When hcp Fe (shear strain of +3.38% between the [11̄00] and [112̄0] directions) is calculated with DFT-LDA, the mean nearest-neighbour (NN) spacing is 2.350 Å, the shortest Fe nearest-neighbour distance is 2.350 Å and the longest Fe–X distance (X = first-shell neighbor) is 2.442 Å. We ran rev-vdW-DF2 on SnWSe₄ (P6̄m2) (remark: without LO-TO splitting) and found that its maximum zone-center phonon frequency (no LO-TO splitting) is 273 cm⁻¹. We ran GGA-PBE on ordered CdS₀.₅Se₀.₅ (Cm) (Cm chemical order, 56% hetero-pairs) and found that its crystallographic density Dx is 4.995 g/cm3, its mean nearest-neighbour (NN) spacing is 2.598 Å, its a is 15.86 Å, its b-axis lattice constant is 4.292 Å, its c lattice constant is 10.20 Å and its lattice angle β of the conventional cell is 105.3 °. We ran RPBE on SiH₄ (Cmcm) and found that its density of states within about 0.2 eV of the Fermi energy is 0.125 states/eV per atom. We ran GGA-PBE on rhombohedral perovskite NbKO₃ (remark: without LO-TO splitting) and found that its maximum zone-center phonon frequency (no LO-TO splitting) is 586 cm⁻¹. Experimentally, NbKO3 (R3m) has a highest zone-centre phonon of 600 cm⁻¹ (A1(TO) frequency). We ran r²SCAN+D3(BJ)-ATM on KF (Fm-3m) (+1% uniaxial strain along [001]) and found that its energy relative to the unstrained structure is 0.434 meV atom⁻¹ and its uniaxial stress (tension positive) is 0.731 GPa. When Mn₅NaO₈ (Pmna) is calculated with r²SCAN, the theoretical band gap on the k-point mesh, which may exceed the true gap (0 if below 0.1 eV) is 0.00 eV. When Ba₂SI₂ (Ibam) is calculated with HSE06@PBE, the theoretical energy gap is 3.69 eV. When Sn3S5Se (P3m1) (+2% uniaxial strain along [11-20], other dimensions held) is calculated with PBE0@PBE, the theoretical direct gap Eg,dir is 2.488 eV. When GeSi3C3Sn (P3m1) (at 4 GPa) is calculated with WC, the density of states within about 0.4 eV of the Fermi energy is 0.163 states/eV per atom. We ran r²SCAN on Co (Fd3̄m) and found that its density of states within about 0.2 eV of the Fermi energy is 0.749 states/eV per atom, its spin polarization around the Fermi energy is -68.30 % and its largest local magnetic moment (spin contribution) is 1.959 Bohr magnetons. Experimentally, Co (P63/mmc) has an ordered moment of 1.72 μB (for Co, 0 K, neutron diffraction). We ran PET-OMAD-S (machine-learned potential) on NbTi₂CN₂ (Imm2) and found that its bulk modulus K is 259 GPa. When VRbF₃ (P6₃/mmc) is calculated with DFT-LDA, the total magnetic moment per atom is 0.59 Bohr magnetons per atom. When ordered Si₀.₅Sn₀.₅ (P3m1) is calculated with GGA-PBEsol, the crystallographic density Dx is 4.568 g/cm3, the mean nearest-neighbour (NN) spacing is 2.527 Å, the a is 4.194 Å, the c lattice constant is 14.01 Å and the Sn-site bond length averaged over the 4 nearest neighbours is 2.664 Å. We ran revTPSS on Sn₃MgO₄ (P4mm) and found that its directionally averaged hole effective mass (harmonic mean) is 0.893 m0. When SnZn₆Se₇ (I4/mmm) is calculated with PET-OMat-S (machine-learned potential), the lowest zone-centre optic mode frequency (negative when imaginary) is -76.01 cm⁻¹. When Al₂AsPO₈ (I4̄) (+2.4% biaxial strain in (001), no Poisson relaxation) is calculated with HSE06@PBE, the theoretical energy gap is 6.56 eV. We ran PBE+D3(BJ) on ordered Ge₁.₅Si₁.₅N₄ (C2) (uniaxial strain ε = +0.8% along [001]) and found that its theoretical direct gap Eg,dir is 3.211 eV. When Sn₂Ni₃ (Pnma) (+1% biaxial strain parallel to (001)) is calculated with GGA-PBEsol, the density of states within about 0.4 eV of the Fermi energy is 0.556 states/eV per atom, the energy relative to the unstrained structure is 2.425 meV atom⁻¹ and the mean in-plane stress (negative in compression) is 2.583 GPa. When Pt2Mo-type Ni₂V (-0.5% biaxial strain parallel to (100)) is calculated with MS2, the mean Fermi speed is 3.476 10⁵ m/s. We ran GW (G0W0 from PBE) on ZnSiN₂ (P3m1) and found that its theoretical direct gap Eg,dir is 1.543 eV. We ran MACE-MPA-0 (machine-learned potential) on hexagonal close-packed Ru (at 4 GPa) and found that its C44 is 194.2 GPa. As measured, Ru (hexagonal, P63/mmc) at ambient pressure has a C44 of 189.2 GPa (single crystal, 293 K, ultrasonic). We ran MACE-MPA-0 (machine-learned potential) on ordered Sc₀.₈Ga₀.₂N (I4/m) and found that its cell volume per atom is 11.1 Å³/atom. We ran WC on MgCaNCl (I4̄m2) and found that its conduction-band effective mass is 0.23 m0.